| Formula | Space group | System | Theory | Remark | Work function [eV] | lab value |
|---|---|---|---|---|---|---|
| 2H-BaMnO$_3$(11$\bar{2}$0) | P6$_3$/mmc, no. 194 | film thickness 8.6 Å | DFT-PBEsol | not the ground state | 4.22 | - |
| B2 NiAl | Pm-3m | (101) surface, 12.2 Å film | DFT (LDA) | - | 4.80 | NiAl (CsCl structure (B2), Pm-3m): work function 4.81 eV ((110) face, photoemission low-energy cutoff) |
| orthorhombic KCO$_2$(010) | Pbam, no. 55 | film thickness 16.6 Å | DFT-PBE | - | 3.90 | - |
| monoclinic MoReS$_4$ | Pm, no. 6 | atomically thin sheet, 2 ML | PBE+SOC | - | 4.45 | - |
| IrO2 | P42/mnm | (001) surface, 7.9 Å film | DFT-PBE | - | 4.95 | - |
| Zr$_2$N$_2$O | - | (001) surface slab, ≈8-Å-thick layer with the outermost O substituted by Se, indices in the ordered crystal's lattice basis | DFT-PBEsol | - | 4.62 | - |
| monoclinic WTeSe | Pm, no. 6 | atomically thin sheet, 3 ML | DFT (LDA) | doubtful | 4.88 | - |
| YI | - | atomically thin sheet | DFT-HSE06 | doubtful: this k-mesh is coarse for a metal | 4.38 | - |